β-lithium beryllium silicate by r²SCAN → calculated least direct gap 7.18 eV
boron subarsenide (B₆As) by HSE06+D3 → calculated least direct gap 3.70 eV, density 3.71 g/cm³, energy above competing phases -173 meV/atom; vs expt.: density = 3.583 g/cm³ (boron carbide type, rhombohedral, 300 K, X-ray); B6As (R-3m): smallest direct gap = 3.46 eV (film, room-temperature spectroscopic ellipsometry)
Na2Pt2O3 (P41212) by HSE → calculated least direct gap 2.63 eV
cubic perovskite lithium barium hydride by r²SCAN → calculated least direct gap 3.17 eV
tetragonal Cs₂MgF₄ (#139) by HSE → calculated least direct gap 8.59 eV
ZnPoO3 (R3c) by HSE → calculated least direct gap 4.46 eV
Pb2MoO5 (C2/m) by HSE → calculated least direct gap 4.07 eV
CaAsO2I (Cmcm) by r²SCAN → calculated least direct gap 3.21 eV
trigonal K₃Bi₇Se₁₂ (#147) by HSE → calculated least direct gap 1.60 eV
monoclinic Tl₂CdO₂Cl₄ (#11) by HSE → calculated least direct gap 2.71 eV
rhombohedral Ba₄PtO₆ (#167) by r²SCAN → calculated least direct gap 2.30 eV
bixbyite scandium oxide by HSE → calculated least direct gap 5.69 eV; vs expt.: band gap = 6.3 eV
tetragonal silver iodide (#129) by HSE → calculated least direct gap 2.38 eV; vs expt.: AgI (wurtzite, P63mc): band gap = 2.8 eV (300 K)
Tl2C2O5 (C2/c) by HSE → calculated least direct gap 4.65 eV
orthorhombic ZnBeTe₂ (#26) by HSE → calculated least direct gap 2.71 eV, density 5.36 g/cm³
perovskite rubidium calcium hydride by HSE → calculated least direct gap 4.46 eV
orthorhombic cesium stannate (#63) by HSE → calculated least direct gap 4.19 eV, calculated band gap with spin-orbit coupling 4.18 eV
CuGa2PS6 (Cc) by LDA → calculated least direct gap 1.06 eV
rhombohedral BiCd₂GaO₆ (#146) by HSE → calculated least direct gap 1.38 eV
monoclinic Ca₂GaPaO₆ (#14) by r²SCAN → calculated least direct gap 3.51 eV
monoclinic PbSi₂O₆ (#15) by HSE → calculated least direct gap 3.28 eV
CrMoO6 (Imm2) by r²SCAN+U → calculated least direct gap 2.43 eV
orthorhombic BaYAuTe₃ (#63) by r²SCAN → calculated least direct gap 1.17 eV
monoclinic BiTiO₃Cl (#12) by HSE → calculated least direct gap 4.07 eV
rhombohedral tantalum oxynitride (#166) by HSE → calculated least direct gap 3.50 eV; vs expt.: TaON (C2/m): smallest direct gap = 2.59 eV (powder, optical)
monoclinic BiZnO₂Cl (#11) by HSE → calculated least direct gap 5.08 eV
monoclinic LaTh₃N₅ (#8) by HSE → calculated least direct gap 2.01 eV
rhombohedral MgPoO₃ (#148) by HSE → calculated least direct gap 3.26 eV
cubic Mg₂RuH₆ (#225) by HSE → calculated least direct gap 4.53 eV
orthorhombic KNaS (#62) by HSE → calculated least direct gap 3.70 eV
monoclinic Rb₃BS₃ (#14) by HSE → calculated least direct gap 3.73 eV
triclinic Tl₂BiCu₃Se₄ (#2) by r²SCAN+rVV10 → calculated least direct gap 0.25 eV